Simulation summary

At the DFT-PBE level, a Fe1 La1 Si1(100) slab (space group P4/nmm, #129) (8.1-Å-thick slab) (remark: doubtful) shows a work function of 2.8 eV. Measurements on Fe1 La1 Si1 (P4/nmm) find a work function of 3.2 eV (powder).

At the DFT (r2SCAN) level, an Ag2 Mg1(001) slab (space group Cmcm, #63) (9.5-Å-thick slab) (remark: doubtful: the k-mesh, or the interpolation on it, may be too coarse) shows a work function of 4.2 eV.